Computed values

trigonal Ru-Pt compound Ru2Pt in P-3m1, No. 164, in the Ru2Co lattice by PBE => average distance from each atom to its closest neighbor 2.564 Å, average Pt-site bond length (12 nearest neighbors) 2.661 Å
trigonal Cd2SbCl in P3m1, No. 156 by PBE => lowest optical phonon frequency at Γ (imaginary shown as negative) 20.00 cm⁻¹
tetragonal NaGaS2 (sodium gallium sulfide) in I4/mcm, No. 140 by PBEsol => hole conductivity effective mass (directional harmonic mean) 0.728 m_e, VRH shear modulus G 18.36 GPa, Hill-averaged Young's modulus 47.12 GPa, single-crystal elastic constant C11 49.63 GPa, single-crystal elastic constant C12 31.65 GPa
beta-tin silicon in I41/amd, No. 141 by MACE-MPA-0 (machine-learned potential) => VRH shear modulus G 45.42 GPa, Hill-averaged Young's modulus 118.4 GPa, E − E(diamond structure) 283.5 meV atom⁻¹, polycrystalline Poisson's ratio ν (Hill average) 0.303, polycrystalline longitudinal sound velocity 7.236 km s⁻¹, S-wave velocity of the polycrystalline material 3.845 km s⁻¹; vs lab value: Si (Fd-3m): longitudinal speed of sound = 9.1 km/s, transverse speed of sound = 5.32 km/s (298 K, quasi-isotropic); Si (diamond cubic, Fd-3m): Poisson's ratio = 0.28 (300 K, (100) orientation); Si (phase not stated): shear modulus = 66.5 GPa (isotropic average), Young's modulus = 164 GPa (polycrystal, indentation modulus, as-grown fluidized-bed granules, nanoindentation)
rhombohedral ScBi2AlO6 (scandium bismuth aluminum oxide) in R3, No. 146 by MACE-MPA-0 (machine-learned potential) => cell volume per atom 12.9 Å^3/atom
rhombohedral ZrSiC2 in R3m, No. 160 by rSCAN => CBM effective mass 0.51 m_e
rhombohedral KLiBi2O6 (potassium lithium bismuth oxide) in R3m, No. 160 by PBE => lowest optical phonon frequency at Γ (imaginary shown as negative) -118.2 cm⁻¹
BaSrCaMgSi2O8 in P3m1, +3% uniaxial strain along [0001], other dimensions held by PBE (remark: doubtful) => hole conductivity effective mass (directional harmonic mean) 2.931 m_e
tetragonal Sc3AlN4 (scandium aluminum nitride) in P4/mmm, No. 123, uniaxially strained by -2.4% along [110] by PBE (remark: doubtful: the gap is so narrow that the bands may be crossed or inverted) => calculated direct gap Eg,dir 0.030 eV
orthorhombic PtNiGe2 (platinum nickel germanide) in Pmc21, No. 26, biaxially strained by +3.6% in the (001) plane by MACE-MPA-0 (machine-learned potential) => cell volume per atom 15.9 Å^3/atom
cubic indium(III) phosphide in F-43m, No. 216, biaxially strained by -3% in the (001) plane by LDA => lowest optical phonon frequency at Γ (imaginary shown as negative) 313.8 cm⁻¹
Li8PbO6 in R-3, +6.75% shear strain between [1-100] and [0001] by PBE+D3 => CBM effective mass 0.68 m_e
triclinic Si2GeN4 in P1, No. 1, uniaxially strained by -0.5% along [010] by r2SCAN => total (electronic + ionic) dielectric constant 8.1
cubic disodium tungstate by HSE06@PBE => calculated direct gap Eg,dir 6.504 eV
PtCu3 in Pm-3m by PBE => ρ_calc 12.29 g/cc, average distance from each atom to its closest neighbor 2.641 Å, unit-cell parameter a 3.735 Å, average Pt-site bond length (12 nearest neighbors) 2.641 Å; vs lab value: a = 3.682 Å (ordered Cu3Au type)
trigonal Sc2TeSe in P3m1, No. 156 by PBE+D3(BJ) => unit-cell parameter a 3.844 Å, lattice parameter c 22.37 Å, ρ_calc 5.159 g/cc, average distance from each atom to its closest neighbor 2.769 Å, shortest center-to-vertex distance in the Te coordination polyhedron 2.799 Å, longest Te–neighbour distance in the first coordination sphere 2.910 Å
hexagonal Ge3Si3N8 in P-6, No. 174, +2% biaxial strain parallel to (0001), zero out-of-plane strain by PBEsol => CBM effective mass 0.35 m_e
orthorhombic Ga4PAs2Sb in Pmm2, No. 25 by PBE (remark: doubtful: it includes the strain energy of another functional's geometry) => ΔHf -0.28 eV/atom
orthorhombic ZrTiGe2 (zirconium titanium germanide) in Pmmn, No. 59, under 9 GPa pressure by r2SCAN => N(E) within ~0.2 eV of EF 0.327 states/eV per atom
tetragonal Pb2ZrTiO6 (PZT 50/50) in I4/m, No. 87, biaxially strained by +1.2% in the (001) plane by PBEsol => unit-cell parameter a 5.720 Å, lattice parameter c 8.044 Å, ρ_calc 8.197 g/cc, average distance from each atom to its closest neighbor 2.115 Å, shortest center-to-vertex distance in the Pb coordination polyhedron 2.647 Å, longest Pb–neighbour distance in the first coordination sphere 3.074 Å
B2 LaHg by WC+SOC => N(E) within ~0.2 eV of EF 1.352 states/eV per atom, average electron speed at the Fermi level 3.340 10⁵ m/s
monoclinic Ag-Co-Sn compound Ag2CoSn in Pm, No. 6 by MACE-MPA-0 (machine-learned potential) => cell volume per atom 17.4 Å^3/atom
trigonal W3O (tungsten oxide) in P-31c, No. 163 by PBEsol => ρ_calc 17.58 g/cc, average distance from each atom to its closest neighbor 2.186 Å, unit-cell parameter a 5.113 Å, lattice parameter c 9.471 Å, average W-site bond length (2 nearest neighbors) 2.200 Å; vs lab value: W3O (A15, Pm-3n): density = 14.8 g/cm³
wurtzite germanium carbide by GFN1-xTB (tight binding) => cell volume per atom 12.4 Å^3/atom
LiBiHfTiO6 in F-43m by PBEsol (remark: without LO-TO splitting) => ω_max(Γ) 897 cm⁻¹
tetragonal Ba2TiSnO6 (barium titanium tin oxide) in P4/mmm, No. 123, biaxially strained by -1% in the (100) plane by rigid-ion Morse (force field) => ΔE vs. the undeformed cell 2.813 meV atom⁻¹, average of the two in-plane principal stresses (tension taken as positive) -3.411 GPa
rhombohedral Hf2Ti3N5 (hafnium titanium nitride) in R-3m, No. 166, biaxially strained by -1% in the (0001) plane by PET-OMat-S (machine-learned potential) => cell volume per atom 10.3 Å^3/atom
WZrS4, sheet, -0.5% uniaxial strain in its plane, at right angles to a shortest lattice vector by PBE => lateral strain ε_lat (in-plane) 0.136 %
BaCaW2O8 in I-4, -1% biaxial strain in the (001) plane by AM05 => calculated direct gap Eg,dir 4.317 eV
HfIr3 in Pm-3m by PET-OMat-S (machine-learned potential) => polycrystalline longitudinal sound velocity 4.883 km s⁻¹, S-wave velocity of the polycrystalline material 2.790 km s⁻¹, θD^el 369.5 K
monoclinic HfZr2Ti3N6 (hafnium zirconium titanium nitride) in Cm, No. 8, biaxially strained by +3% in the (001) plane by MACE-MPA-0 (machine-learned potential) => cell volume per atom 11.3 Å^3/atom
monoclinic Y2Cl3 (yttrium sesquichloride) in C2/m, No. 12, biaxially strained by +2.4% in the (001) plane by HSE06@PBE => calculated electronic band gap 1.20 eV; vs lab value: Y2Cl3 (C2/m): optical gap = 1.14 eV (at room temperature, from optical reflectance, on a pressed powder)